crystal; symmetry; system; measured; theory; remark; computed E_g [eV]
orthorhombic Cs2Cd3Te4; Ibam, orthorhombic; on the r2SCAN+rVV10 structure; band gap 2.45 eV (direct); an optimally tuned hybrid with spin-orbit coupling; -; 2.8
altaite (PbTe); -; on the r2SCAN+rVV10 structure; band gap 0.3 eV (rock-salt); DD-RSH-CAM; without spin–orbit coupling, which may invert its bands; 0.9
PbO; P4/nmm; -; band gap 1.96 eV (α, direct); HSE06+D3; -; 1.8
alpha-Cd3P2; P42/nmc; -; band gap 0.55 eV (tetragonal); revPBE; -; 0.0
orthorhombic CsYZnSe3; Cmcm, orthorhombic; on the r2SCAN+rVV10 structure; band gap 2.29 eV (orthorhombic, single crystal, (001) face); evGW0; -; 4.0
crednerite CuMnO2; -; -; -; revPBE; -; 0.8
akimotoite (MgSiO3); R-3, rhombohedral; -; MgSiO3 (enstatite, Pbca): band gap 8.8 eV (300 K, normal-incidence specular reflectance); r2SCAN+D3; -; 7.2
RbBO2; R-3c; -; -; PBE0; -; 6.3
Li2In2GeSe6; Cc; on the r2SCAN+rVV10 structure; band gap 2.3 eV; HSE06; -; 2.2
chalcopyrite CdSnAs2; I-42d; -; band gap 0.26 eV; HSE06, corrected for spin-orbit coupling; -; 0.1
hexagonal Pr3Ga3Ge2O10S3; P-62c, hexagonal; on the r2SCAN structure; -; G0W0@r2SCAN; 4f levels left out; 5.3
IrSe2; Pnma; -; band gap 1.0 eV (powder, 300 K, optical absorption); r²SCAN; -; 0.2